(110)-oriented zinc-blende aluminium arsenide surface [F-43m, cubic], 8.1 Å thick film by PBE0@PBE => calculated minimum direct band gap 2.984 eV; vs expt.: bulk AlAs (F-43m): smallest direct gap 3.13 eV
Sb4S3Te3 [C2/m], (010) surface, 4.1 Å film by PBE => calculated minimum direct band gap 1.731 eV
(010)-oriented Cs1 In1 Te3 surface [P2$_{1}$/c, monoclinic], 19.9 Å thick film by HSE06@PBE => calculated minimum direct band gap 1.830 eV
(100)-oriented Al2 Ga1 In1 N4 surface [I-4, tetragonal], 11.5 Å thick film by PBE => calculated minimum direct band gap 0.572 eV
InGa2P2As, (100) film, about 8 Å thick (on the ordered crystal's own axes), with Sb for the outermost As by HSE06@PBE => calculated minimum direct band gap 1.909 eV
(100)-oriented potassium aluminium tetrafluoride surface [I-4m2, tetragonal], 7.3 Å thick film by HSE06@PBE => calculated minimum direct band gap 8.557 eV
(11-20)-oriented zinc germanium dinitride surface [R3m, rhombohedral], 6.4 Å thick film by PBE => calculated minimum direct band gap 0.750 eV; vs expt.: bulk ZnGeN2 (Pna21): band gap 3.2 eV (powder, diffuse reflectance at room temperature)
(010)-oriented ordered PbS$_{0.6}$Se$_{0.4}$ surface [Immm, orthorhombic], 6.1 Å thick film by TPSS => calculated minimum direct band gap 1.612 eV
SnGeSe2 [Pmc21], sheet, 1 layer by PBE => calculated minimum direct band gap 1.193 eV
Al6 As1 P3 Sb2 [C2, monoclinic] by HSE06@PBE => calculated minimum direct band gap 1.496 eV
(10-10)-oriented wurtzite zinc monoxide surface, 5.7 Å thick film by PBEsol+D3 => calculated minimum direct band gap 1.556 eV; vs expt.: bulk ZnO (P63mc): band gap 3.2 eV (300 K)
BeSiP2, (11-20) film, about 11 Å thick (on the ordered crystal's own axes) by LAK => calculated minimum direct band gap 1.262 eV
Mo1 S2 Se2 W1 [Pm, monoclinic] by LDA => calculated minimum direct band gap 1.383 eV; vs expt.: Mo1 S2 Se2 W1 (alloy, P63/mmc): optical gap 1.74 eV (nanostructure, UV-Vis absorbance)
(11-20)-oriented Ga1 P1 S1 Zn1 surface [R3m, rhombohedral], 3.8 Å thick film by HSE06@PBE => calculated minimum direct band gap 3.549 eV
S4 Se2 W3 [Cm, monoclinic], ultrathin sheet, 2L by r²SCAN+D3(BJ) => calculated minimum direct band gap 1.482 eV
(11-20)-oriented Al1 As3 Ga2 surface [P3m1, trigonal], 10.1 Å thick film by HSE06 => calculated minimum direct band gap 1.778 eV
P1 S3 Zn1 [C2/m, monoclinic], ultrathin sheet, 3L by PBE+D3(BJ) => calculated minimum direct band gap 2.375 eV
ordered Ge$_{0.5}$Si$_{0.5}$O$_{2}$ [P2$_{1}$, monoclinic] by PBE0@PBE => calculated minimum direct band gap 6.499 eV
(101)-oriented rutile germanium(IV) oxide surface [P4$_{2}$/mnm, tetragonal], 9.7 Å thick film by r2SCAN => calculated minimum direct band gap 2.531 eV; vs expt.: bulk GeO2 (rutile, P42/mnm): optical gap 5.35 eV (direct-allowed transition)
(010)-oriented gamma-aluminum trihydride surface, 7.3 Å thick film by HSE03 (remark: doubtful: the cells may differ in a second way, such as a distortion that only some of them made, so their differences needn't come from the stated change) => calculated minimum direct band gap 3.639 eV; vs expt.: bulk AlH3 (R-3c): optical gap 3.72 eV (powder, UV-vis diffuse reflectance absorption edge)
Li2SnN2 [P-3m1], (10-11) surface, 10.1 Å film by revTPSS => calculated minimum direct band gap 1.454 eV
(10-10)-oriented 4H-carborundum surface [P6$_{3}$mc, hexagonal], H-capped slab of thickness 8.0 Å by HSE06@PBE => calculated minimum direct band gap 3.771 eV; vs expt.: bulk SiC (3C, F-43m): smallest direct gap 6.0 eV (298 K)
GST-124 [R3m, rhombohedral], ultrathin sheet, 1-layer by r²SCAN+rVV10 => calculated minimum direct band gap 0.622 eV
ordered SnS$_{0.5}$Se$_{0.5}$ [Pmc2$_{1}$, orthorhombic], ultrathin sheet, 3L by HSE06@PBE => calculated minimum direct band gap 1.510 eV
(11-20)-oriented ordered Mg$_{0.5}$Zn$_{0.5}$O surface [P3m1, trigonal], 9.9 Å thick film by PBEsol+D3 => calculated minimum direct band gap 2.075 eV; vs expt.: Mg0.5Zn0.5O (alloy, P63mc): band gap 4.5 eV (film)
alpha-CsSO2F [Pnma] by AM05 => calculated minimum direct band gap 4.643 eV
Ge1 N4 Si1 Sn1 [P2$_{1}$/m, monoclinic] by PBE => calculated minimum direct band gap 1.824 eV
PbS [P63mc], (11-20) surface, 4.1 Å film by PBEsol => calculated minimum direct band gap 1.883 eV; vs expt.: bulk PbS (rocksalt, Fm-3m): smallest direct gap 0.41 eV (300 K)
Au2 Cs1 Rb1 Se2, (010)-oriented film, approximately 11 Å thick, indexed in the unit cell of the ordered structure by HSE06@PBE => calculated minimum direct band gap 2.429 eV
(10-10)-oriented Ag1 Cl2 Li1 surface [R-3m, rhombohedral], 5.4 Å thick film by HSE03 => calculated minimum direct band gap 3.558 eV
(11-20)-oriented wurtzite aluminium antimonide surface [P6$_{3}$mc, hexagonal], 8.8 Å thick film by HSE06@PBE => calculated minimum direct band gap 1.905 eV; vs expt.: bulk AlSb (zincblende, F-43m): smallest direct gap 2.3 eV (0 K, at zone centre)
sodium tellurate(IV) [Pma2, orthorhombic] by HSE06@PBE => calculated minimum direct band gap 4.542 eV